Simulation summary

formula  symmetry  case  expt.  method  remark  result
ErAu  Pm-3m  on the r2SCAN structure  -  RPA  -  formation energy -0.9 eV atom⁻¹
CsYZnSe3  Cmcm  on the r2SCAN+rVV10 structure  optical gap = 2.29 eV (orthorhombic, (001) face)  mTASK  -  theoretical band-gap energy 3.8 eV
intermetallic YGa  #63  -  -  revPBE  -  magnetic moment per atom 0.0 Bohr magnetons per atom
KNbO3  Pm-3m  -  C11 = 255 GPa (cubic, high-temperature cubic phase), C12 = 80 GPa (cubic perovskite)  optB88-vdW  -  isotropic shear modulus 117 GPa; Young's modulus (isotropic average) 290 GPa; polycrystalline Poisson's ratio ν 0.236; elastic stiffness constant C11 399 GPa; elastic stiffness constant C12 75.0 GPa; elastic stiffness constant C13 75.0 GPa
carobbiite (FK)  -  -  volume = 19.11 Å³/atom (diffraction)  optB88-vdW  -  mean atomic volume 19 Å³/atom
FeLa₄Sb₂Se₁₀  #57  -  -  RPBE  -  spin magnetic moment of Fe 3.13 μB
In  #139  -  a = 3.25, c = 4.95 Å (tetragonal, 298 K)  r²SCAN  -  lattice constant a 3.286 angstrom; lattice constant c 4.871 angstrom
hexagonal ReB2  P63/mmc  -  shear modulus = 273 GPa (hexagonal ReB2 type, 295 K, resonant ultrasound spectroscopy), Young's modulus = 642 GPa (polycrystal, 300 K, resonant ultrasound spectroscopy), Poisson's ratio = 0.21 (hexagonal ReB2 type, 295 K, resonant ultrasound spectroscopy), C11 = 674 GPa (hexagonal ReB2 type, 295 K, resonant ultrasound spectroscopy), C12 = 192 GPa (hexagonal ReB2 type, 295 K, resonant ultrasound spectroscopy), C13 = 185 GPa (295 K, resonant ultrasound spectroscopy)  optB88-vdW  -  isotropic shear modulus 265 GPa; Young's modulus (isotropic average) 628 GPa; polycrystalline Poisson's ratio ν 0.185; elastic stiffness constant C11 628 GPa; elastic stiffness constant C12 151 GPa; elastic stiffness constant C13 123 GPa
EuO  Fm-3m  -  ordered moment = 6.9 μB (rock salt, for Eu)  r²SCAN  -  spin magnetic moment of Eu 6.65 μB
columbite-type Nb₂NiO₆  -  -  band gap = 2.2 eV (columbite-type orthorhombic)  PBEsol  -  theoretical smallest direct band-gap energy Eg,dir 1.16 eV
vacancy-ordered double perovskite Rb2TeBr6  Fm-3m  -  a = 10.713 Å (X-ray diffraction)  revPBE  -  lattice constant a 11.580 angstrom
cubic SiV₃  -  -  a = 4.722 Å (A15)  SCAN  -  lattice constant a 4.671 angstrom
EuB₆ (europium boride)  #221  -  a = 4.178 Å (cubic, CsCl type)  HSEsol  -  lattice constant a 4.146 angstrom
TbB₄ (terbium boride)  #127  -  a = 7.118, c = 4.029 Å (tetragonal)  vdW-DF-cx  -  lattice constant a 7.099 angstrom; lattice constant c 4.014 angstrom
corundum-type O₃Ti₂  #167  -  bulk modulus = 207.29 GPa (α-Al2O3 type, 300 K, adiabatic, Hill average of single-crystal constants, ultrasonic pulse)  r2SCAN+U, Reuss's bound, as under hydrostatic pressure  -  bulk modulus K 174 GPa
bowieite (Rh₂S₃)  -  -  formation enthalpy = -262.47 kJ/mol (298 K)  B3LYP  -  formation energy -0.6 eV atom⁻¹
Magnéli phase O₂₉W₁₀  -  -  -  r2SCAN0  -  spin magnetic moment of W 0.00 μB
Ca2N  R-3m  -  bulk modulus = 48.9 GPa (powder, synchrotron XRD in a diamond anvil cell without pressure medium)  vdW-DF-cx, Reuss's bound, as under hydrostatic pressure  -  bulk modulus K 34 GPa
211 MAX phase AlCNb₂  -  -  a = 3.106 Å (powder, X-ray diffraction)  LDA  -  lattice constant a 3.077 angstrom; lattice constant c 13.738 angstrom
B₂CaO₈Si₂  #62  -  -  r²SCAN  -  ε∞ 2.70
C40 VSi2  P6422  -  longitudinal speed of sound = 8.76 km/s (by ultrasonic measurement), transverse speed of sound = 5.54 km/s (by ultrasonic measurement), Debye temperature = 660 K (calorimetric, low-temperature specific heat)  vdW-DF2  -  sound velocity, longitudinal 8.38 km s⁻¹; transverse elastic wave velocity 5.37 km s⁻¹; Debye characteristic temperature 738 K
TaCl₄ (tantalum chloride)  #12  -  formation enthalpy = -705 kJ/mol (monoclinic, 298 K)  r2SCAN+D4  -  formation energy -1.6 eV atom⁻¹
orthorhombic Ca₂Ge  -  geometry: r2SCAN  -  r2SCAN0  -  theoretical smallest direct band-gap energy Eg,dir 1.51 eV
NaInO₂ (sodium indium oxide)  #166  -  a = 3.235, c = 16.35 Å (CsCl2I type)  RPBE  -  lattice constant a 3.315 angstrom; lattice constant c 16.901 angstrom
corundum-type O₃V₂  #167  -  -  PBE  in its own antiferromagnetic order  magnetic moment per atom 0.0 Bohr magnetons per atom
intermetallic Hf₂Au  #139  -  a = 3.231, c = 11.606 Å (X-ray powder diffraction)  HSE06+D3  -  lattice constant a 3.187 angstrom; lattice constant c 11.591 angstrom
wurtz-stannite AgCd₂GaS₄  -  -  -  PBE+D3  -  formation energy -0.6 eV atom⁻¹
NaLuS₂ (sodium lutetium sulfide)  #166  -  -  optB88-vdW  -  theoretical smallest direct band-gap energy Eg,dir 3.21 eV
sodium beta-alumina (Al₁₁NaO₁₇)  -  -  bulk modulus = 150 GPa (beta alumina, ceramic, nominal composition)  HSE06+D3  -  bulk modulus K 171 GPa
Pb3Bi(PO4)3  Cc  -  -  HSE06, corrected for spin-orbit coupling  -  formation energy -1.9 eV atom⁻¹
L12 Fe₃Pt  #221  -  a = 3.87 Å (diffraction)  BEEF-vdW  -  lattice constant a 3.768 angstrom
demicheleite-(Br) (BiBrS)  -  structure relaxed with r2SCAN+rVV10  band gap = 1.88 eV (SbSI type)  G0W0 from r2SCAN  -  theoretical band-gap energy 2.9 eV